DFT results

formula & space group & case & functional & remark & result & experiment \\
\hline
GeI$_3$Tl & #62 & (010) surface plane, 4.3 Å thick film & sX-LDA & - & EA 3.33 eV & - \\
S$_3$SbY & #11 & Pb replacing Sb (Pb$_{\mathrm{Sb}}$), site fraction 1/6 & r2SCAN & - & theoretical largest gap near E$_F$ 1.142 eV; theoretical ε(lowest unoccupied) − ε(highest occupied) 0.000 eV & - \\
ordered Mg$_{0.5}$Cd$_{0.5}$Te & #26 & (110) surface plane, 4.0 Å thick film & HSE06 & - & EA 2.98 eV & - \\
IGZO & #160 & (11-20) surface plane, 5.0 Å thick film & r2SCAN & doubtful: the cells may differ in a second way, such as a distortion that only some of them made, so their differences needn't come from the stated change & IP 5.96 eV & - \\
NiHfAs2 & P4/nmm & (100) surface, 3.8 Å film & PBEsol & - & vacuum work function 5.24 eV & - \\
S$_4$Se$_2$TaW$_2$ & #8 & - & SCAN+rVV10 & doubtful: it includes the strain energy of another functional's geometry & heat of formation -0.86 eV per atom & - \\
Ac1 Na1 Pb2 S2 Se2 & Imm2 & - & PBEsol & - & heat of formation -1.14 eV per atom & - \\
AgAuPdSn$_4$ & #10 & - & HSE06 & doubtful: it includes the strain energy of another functional's geometry & heat of formation -0.19 eV per atom & - \\
Co$_3$Ga$_2$Li & #123 & - & HSE06 & - & magnetic moment 0.96 μ_B/atom & - \\
Ba$_3$O$_9$Ru$_2$Zr & #194 & - & r2SCAN & - & cell parameter a 5.801 angstrom; c 14.30 angstrom & a = 5.783, c = 14.251 Å (diffraction) \\
AlLa$_2$O$_6$Sc & #146 & neutral antisite Al on the La sublattice (Al$_{\mathrm{La}}$) (site 2 of 2), 30-atom supercell & DSH & - & theoretical largest gap near E$_F$ 6.379 eV; theoretical ε(lowest unoccupied) − ε(highest occupied) 6.379 eV & - \\
ordered InSe$_{0.5}$S$_{0.5}$ & #31 & (110) surface plane, 7.6 Å thick film & mBEEF & doubtful: it includes the strain energy of another functional's geometry & surface energy 0.40 J/m2 & - \\